Calculated properties

Calculations on tetragonal Ba2ZrSnO6 (space group #123) with B3LYP yield a calculated maximum bandgap in the neighbourhood of the Fermi energy of 4.838 eV and a calculated ε(lowest unoccupied) − ε(highest occupied) of 4.838 eV. In experiments on BaZr0.5Sn0.5O3 (alloy, Pm-3m), the band gap is 4.2 eV (UV-vis diffuse reflectance at room temperature).

Calculations on Te substituting for P in YAlPAs (space group Pmm2) (1 in 8) with PBEsol yield a calculated maximum bandgap in the neighbourhood of the Fermi energy of 0.457 eV and a calculated ε(lowest unoccupied) − ε(highest occupied) of 0.000 eV.